DFT results

Stillinger-Weber (force field) run on ordered Cd0.5Hg0.5Se0.5Te0.5 in Pm finished: minimum optical phonon frequency ω_min at the Γ point (imaginary modes negative) = 46.76 cm^-1
SCAN run on ZnSnF6 (zinc hexafluorostannate) in R-3 (remark: doubtful: it includes the strain energy of another functional's geometry) finished: formation energy from the elements = -2.67 eV/atom
GGA-PBEsol run on V2YLaO8 in I-4m2, pressurized to 3 GPa finished: calculated band gap Eg = 2.97 eV
GGA-PBEsol run on La3O4I in P4/mmm (remark: without LO-TO splitting) finished: highest phonon wavenumber at q = 0 (without LO–TO splitting) = 508 cm^-1
r²SCAN run on CsKCaH4 in I4mm finished: static k value = 12.0
r²SCAN run on Pd3Ta in Pmmn, lattice parameters set to TaNi3 values finished: electronic density of states near the Fermi level (within about 0.2 eV) = 0.391 states/eV per atom
r2SCAN+rVV10 run on CoNi2Cs2S4 in Fmmm finished: harmonic mean of the directional hole effective masses = 3.882 mₑ, largest atomic spin magnetic moment = 1.071 μ_B
r²SCAN run on ZrS2 (zirconium disulfide) in P2_1/c finished: calculated band gap Eg = 1.01 eV [measured: ZrS2 (1T octahedral layered, P-3m1): band gap 1.68 eV]
PET-OMAD-S (machine-learned potential) run on Sc2InAl3N6 in P-3m1, +1.6% biaxial strain in the (0001) plane finished: E(ε) − E(0) = 8.413 meV per atom, avg. in-plane stress (+ = tension) = 8.243 GPa
HSE06+D3(BJ) run on Ga2MgTe4 in R-3m (remark: without LO-TO splitting) finished: highest phonon wavenumber at q = 0 (without LO–TO splitting) = 278 cm^-1
r²SCAN run on RuCaO4 in I4_1/a, -1% equibiaxial strain in (001) finished: minimum optical phonon frequency ω_min at the Γ point (imaginary modes negative) = 52.43 cm^-1
PET-OMat-S (machine-learned potential) run on TlAgNa2Br6 in R3 finished: formation energy from the elements = -1.02 eV/atom
GGA-PBEsol run on Zn3Sc2O6 in R3m finished: minimum optical phonon frequency ω_min at the Γ point (imaginary modes negative) = 61.84 cm^-1, average high-frequency dielectric constant = 4.545, lattice thermal conductivity (κxx + κyy + κzz)/3 at room temperature = 9.680 W m-1 K-1, lattice thermal conductivity κ⊥ (normal to c) at room temperature = 11.59 W m-1 K-1, mean κ_lat of the monoisotopic crystal at room temperature = 9.939 W m-1 K-1, static refractive index n(0) averaged over directions = 2.132
vdW-DF-cx run on HfSe2Br2 in P-1 (remark: doubtful: it includes the strain energy of another functional's geometry) finished: formation energy from the elements = -1.23 eV/atom
BEEF-vdW run on CdI2-type silicon disulfide in P-3m1, -1.5% equibiaxial strain in (0001) finished: volume per atom = 19.1 A^3/atom [measured: unstrained SiS2 (I-42d): volume 21.34 Å³/atom (diffraction)]
PET-MAD-S 1.6 (machine-learned potential) run on WNb5 in C2/m finished: Voigt–Reuss–Hill shear modulus = 22.50 GPa, polycrystalline Young's modulus (Hill) = 63.57 GPa, maximum phonon frequency at Γ (simulation cell) = 199.1 cm^-1, polycrystalline Poisson's ratio ν (Hill average) = 0.412, vL (polycrystal) = 3.874 km s⁻¹, transverse elastic wave velocity in the polycrystal = 1.495 km s⁻¹
HSE03 run on Sc6TeO12 in R-3 finished: calculated minimum vertical band gap = 5.147 eV
GGA-PBEsol run on Mg2SiGeAs4 in I-4 (remark: without LO-TO splitting) finished: highest phonon wavenumber at q = 0 (without LO–TO splitting) = 381 cm^-1
GGA-PBEsol run on ordered Hg0.4Zn0.6S0.4Te0.6 in R3m, +1% biaxial strain parallel to (10-10), zero out-of-plane strain (remark: without LO-TO splitting) finished: highest phonon wavenumber at q = 0 (without LO–TO splitting) = 305 cm^-1
PET-MAD-S 1.6 (machine-learned potential) run on scheelite-type BaWO4 in I41/a finished: volume per atom = 16.8 A^3/atom
GGA-PBEsol run on AlGa7N5As3 in P3m1, -4.5% equibiaxial strain in (0001) finished: a = 6.648 Å, cell parameter along the c axis = 5.866 Å, density = 5.990 g/cm³, mean nearest-neighbour distance = 2.016 Å, shortest bond length from Al to its first coordination sphere = 1.991 Å, maximum first-shell bond length around aluminum = 2.040 Å
r2SCAN+SOC run on Al8Ti3Y in R3m finished: formation energy from the elements = -0.40 eV/atom
BEEF-vdW run on ordered Ta0.5Nb1.5V3Al in R3m finished: electronic density of states near the Fermi level (within about 0.4 eV) = 1.136 states/eV per atom, mixing enthalpy with respect to R-3m Nb2V3Al and R-3m Ta2V3Al = 0.183 meV per atom
HSE run on ZrTa3C4 in Pmmm finished: calculated band gap Eg = 0.00 eV
MACE-MPA-0 (machine-learned potential) run on PdSrP in I4_1md finished: formation energy from the elements = -1.00 eV/atom
SevenNet-l3i5+D3(BJ) (machine-learned potential) run on TaRbOI2Br2 in C2 finished: formation energy from the elements = -1.60 eV/atom
PET-OMat-S (machine-learned potential) run on Al6LuY in P-6m2 finished: single-crystal elastic constant C44 = 59.35 GPa, polycrystalline Poisson's ratio ν (Hill average) = 0.285, vL (polycrystal) = 5.057 km s⁻¹, transverse elastic wave velocity in the polycrystal = 2.774 km s⁻¹, Debye temperature ΘD from the average sound velocity = 343.2 K
PET-OMat-S (machine-learned potential) run on magnesium metasilicate post-perovskite, -1% uniaxial deformation along [010] finished: volume per atom = 8.4 A^3/atom [measured: unstrained MgSiO3 (Pbca): volume 10.39 Å³/atom (diffraction)]
BLYP run on ordered Au3Ta0.5Nb0.5S4 in P-4m2 finished: volume per atom = 29.8 A^3/atom
HSE06+D3(BJ) run on SeF4 (selenium tetrafluoride) in P2_1 (remark: doubtful: this method may have relaxed the cell to another structure than the given one; without LO-TO splitting) finished: highest phonon wavenumber at q = 0 (without LO–TO splitting) = 751 cm^-1
vdW-DF3-opt1 run on YGa4AlAs6 in P3m1 finished: average electron effective mass = 0.06 mₑ
r²SCAN run on wurtzite-derived Mg2SbN3 in Cmc21, -1.6% uniaxial strain along [001] finished: a = 10.30 Å, lattice constant b = 5.918 Å, cell parameter along the c axis = 5.271 Å, density = 4.390 g/cm³, mean nearest-neighbour distance = 2.006 Å, shortest bond length from N to its first coordination sphere = 1.954 Å